[r2SCAN+D3(BJ)] SnIn2MgN4 [I-42m, no. 121] (remark: doubtful: it includes the strain energy of another functional's geometry): formation energy = -0.33 eV per atom
[DFT (LDA)] Al3Ag3Ti2 [Pmmm, no. 47] (remark: doubtful: it includes the strain energy of another functional's geometry): formation energy = -0.20 eV per atom
[hybrid DFT (HSE06)] AlCdAuTe3 [Cm, no. 8]: formation energy = -0.45 eV per atom
[MACE-MPA-0 (machine-learned potential)] Cd2Zn2Hg2S3Se3 [P1], P1 order with 75% unlike pairs: formation energy = -0.51 eV per atom
[RPA@PBEsol] CuNi [Pm-3m, no. 221] (remark: doubtful: it includes the strain energy of another functional's geometry): formation energy = 0.10 eV per atom
[PET-OMat-S (machine-learned potential)] AlGa4CuTe8 [P-42m, no. 111]: formation energy = -0.33 eV per atom
[WC] Cu4CoSi2S7 [C2] (remark: not the ground state; doubtful: it includes the strain energy of another functional's geometry): formation energy = -0.44 eV per atom
[PET-MAD-S 1.6 (machine-learned potential)] Pb2MgSn3S6 [C2/m]: formation energy = -0.70 eV per atom
[MS2] La2YAlO6 [R-3] (remark: doubtful: it includes the strain energy of another functional's geometry): formation energy = -3.54 eV per atom
[DFT (r2SCAN)] ZnRu4V3 [R-3m, no. 166]: formation energy = -0.38 eV per atom
[DFT (r2SCAN)] cubic ZrCuF6 [Fm-3m]: formation energy = -3.16 eV per atom
[RPA@r2SCAN] Rh3MoTi4 [P4/mmm, no. 123]: formation energy = -0.62 eV per atom
[DFT (PBEsol)] In3NaP2Te2 [P-4m2, no. 115]: formation energy = -0.34 eV per atom
[hybrid DFT (HSE06)] InCu3S6 [Cmmm, no. 65] (remark: doubtful: it includes the strain energy of another functional's geometry): formation energy = 0.05 eV per atom
[r2SCAN-L] V2Se3 [R-3c, no. 167] (remark: not the ground state; doubtful: it includes the strain energy of another functional's geometry): formation energy = -0.70 eV per atom
[rVV10] C26H10N4Te4 [P-1, no. 2]: formation energy = 0.20 eV per atom
[hybrid DFT (HSE06)] Ga2B2NAs3 [Amm2, no. 38]: formation energy = 0.15 eV per atom
[MACE-MPA-0 (machine-learned potential)] RuZr6S [P-1, no. 2]: formation energy = -0.44 eV per atom
[DFT (PBEsol)] SnAgU [P6_3/mmc, no. 194]: formation energy = 0.01 eV per atom
[PET-MAD-S 1.6 (machine-learned potential)] Ge6SSe2Te3 [C2/m, no. 12]: formation energy = -0.06 eV per atom
[r2SCAN+D3(BJ)] NbHf2Te6 [C2/m, no. 12]: formation energy = -0.78 eV per atom
[PET-MAD-S 1.6 (machine-learned potential)] antifluorite beryllium carbide: formation energy = -0.32 eV per atom [experiment: formation enthalpy -117 kJ/mol (at 298 K, by solution calorimetry)]
[optB88-vdW] Al2SbBi [R-3m, no. 166] (remark: doubtful: it includes the strain energy of another functional's geometry): formation energy = 0.06 eV per atom
[OFR2] Ga2RuZr6 [P-62m, no. 189]: formation energy = -0.45 eV per atom